Calculations on the (10$\bar{1}$1) surface of rhombohedral Co$_2$AgSn$_4$ (No. 166) (7.1 Å thin film) with r2SCAN+rVV10 yield an electron work function of 4.47 eV. Calculations on the (110) surface of ScPdAuZn (F-43m) (6.8 Å film) with r2SCAN (remark: doubtful: the k-mesh, or the interpolation on it, may be too coarse) yield an electronic DOS in a window of about ±0.2 eV centered on the Fermi energy of 0.590 states/eV per atom. Calculations on TiNbW2N4 (Amm2) with PBEsol+DMFT yield a maximum dynamically screened moment of a d shell in the paramagnetic state of 0.037 μB and a maximum instantaneous local moment of a d shell of 1.574 μB. Calculations on the (101) surface of tetragonal BaSc$_2$As$_2$ (No. 139) (4.2 Å thin film) with r2SCAN yield a nearest-neighbor distance averaged over all atoms of 2.785 angstrom, a film thickness t from the outermost nuclear positions of 2.373 angstrom and a separation of the closest pair of atoms of 2.648 angstrom. Calculations on a neutral Ga-on-As antisite (site 3 of 3) in In3GaP2As2 (P-4m2) (32-atom cell) with r2SCAN yield a mean radial shift ⟨Δr⟩ of the defect's first neighbours (negative if inward) of 0.028 angstrom and a displacement d$_{max}$ of the most displaced host atom of 0.102 angstrom. Calculations on a neutral Sn vacancy in SrAu2ZnSn (I-4m2) (25-atom cell, from the pure elements) with PBEsol yield an E$_f$ of 1.54 eV. With PBEsol, we obtain for the (10-10) surface of V2Fe3Si (P63/mmc) (4.0 Å film) an electron work function of 4.45 eV. With HSE12s, we obtain for the (100) surface of Cs2VCl4Br2 (I4/mmm) (11.0 Å film) an ionization energy of 7.50 eV. Calculations on Ta5VPt2 (P-4m2) with SCAN+rVV10 (remark: doubtful: it includes the strain energy of another functional's geometry) yield a formation energy from the elements of -0.58 eV per atom. Calculations on neutral Cd$_\text{As}$ in tetragonal cadmium tin diarsenide (No. 115) (pure-element reservoirs, 32-atom supercell) with HSE06 (remark: doubtful: it includes the strain energy of another functional's geometry) yield an E$_f$ of 1.64 eV. Calculations on trigonal TiPdGe (No. 157) with r2SCAN yield an electronic DOS in a window of about ±0.4 eV centered on the Fermi energy of 0.580 states/eV per atom. Calculations on the (10$\bar{1}$1) surface of ilmenite-type calcium metastannate (13.6 Å thin film) with HSE06 yield a conduction band minimum below the vacuum level of 2.30 eV. With r2SCAN, we obtain for tetragonal HfZrSn$_2$S$_8$ (No. 119) a hole effective mass (harmonic mean over directions) of 0.896 mₑ. Calculations on the (110) surface of HgZnSSe (P2221) (8.1 Å film) with HISS yield a conduction band minimum below the vacuum level of 3.98 eV. With r2SCAN, we obtain for the (001) surface of cubic CrSbSe (No. 198) (12.6 Å thin film) a conduction band minimum below the vacuum level of 4.76 eV. Calculations on the (100) surface of tetragonal Ti$_2$Ag$_3$ (No. 129) (6.7 Å thin film) with HSE06 (remark: doubtful: it includes the strain energy of another functional's geometry) yield a specific surface energy of 1.41 J/m2. Calculations on Sr2Sc4S5O3 (Amm2) with r2SCAN yield a calculated VBM–CBM gap of 1.51 eV. With PBEsol, we obtain for the (110) surface of tetragonal Fe$_5$Co$_4$ (No. 139) (5.9 Å thin film) a specific surface energy of 2.73 J/m2. Calculations on Au substituting for Rh in La2Rh3Ni (R-3m) (1 in 12) with r2SCAN yield a substitution energy E$_{sub}$ of 0.06 eV. Calculations on the (010) surface of Sr3As2 (Immm) (8.9 Å film) with LDA yield a specific surface energy of 0.57 J/m2. Calculations on monoclinic Ag$_6$Al (No. 12) with PBEsol yield a V/N of 16.4 A^3/atom. Calculations on Ga substituting for In in β-InSe (P63/mmc) (1 in 16) with RS-DDH yield a calculated largest spacing between adjacent energy levels near the Fermi level of 1.332 eV and a calculated HOMO-LUMO energy gap ΔE$_{HL}$ of 1.332 eV. In experiments on undoped InSe (P63/mmc), the band gap is 1.27 eV (300 K, optical absorption). With r2SCAN+D4, we obtain for the (11$\bar{2}$0) surface of hexagonal RbZnP (No. 194) (4.1 Å thin film) a specific surface energy of 0.46 J/m2. Calculations on neutral V$_\text{Al}$ (site 3 of 3) in trigonal Ga$_3$Al$_3$P$_4$As$_2$ (No. 156) (cell size N$_{atoms}$ = 48) with LDA yield a highest spin moment of any atom of 0.180 μB. Calculations on a (001) film of ordered Mg$_{0.2}$Cd$_{0.8}$O (approx. thickness 9 Å, Hg instead of the outermost Cd) with vdW-DF3-opt1 (remark: doubtful) yield an electron work function of 5.26 eV. Calculations on neutral Se$_\text{S}$ (site 2 of 5) in triclinic TaW$_3$S$_5$Se$_3$ (No. 1) (pure-element reservoirs, 24-atom supercell) with r2SCAN+D3(BJ) yield an E$_f$ of 0.61 eV. With TASK, we obtain for neutral Sr$_\text{i}$ in hexagonal SrCuGe (No. 194) (cell size N$_{atoms}$ = 24) an electronic DOS in a window of about ±0.4 eV centered on the Fermi energy of 0.342 states/eV per atom. Calculations on a sheet of monoclinic Zr$_2$Sn$_3$S$_7$Se$_3$ (No. 8) (1 monolayer) with LDA yield an ionization energy of 6.41 eV. With r2SCAN, we obtain for the (010) surface of Mg5Rh6Sn (Cmmm) (6.6 Å film) (remark: doubtful) an electronic DOS in a window of about ±0.2 eV centered on the Fermi energy of 0.675 states/eV per atom. With PBEsol, we obtain for Co$_\text{Pt}$ in hexagonal Pt$_2$B (No. 194) (1/16 substitution) a substitution energy E$_{sub}$ of 0.43 eV. With LDA, we obtain for the (11$\bar{2}$0) surface of rhombohedral KIrS$_2$ (No. 166) (9.3 Å thin film) a conduction band minimum below the vacuum level of 3.43 eV. With PET-OMat-S (machine-learned potential), we obtain for Sc3AuAl2 (P4/mmm) a V/N of 19.5 A^3/atom.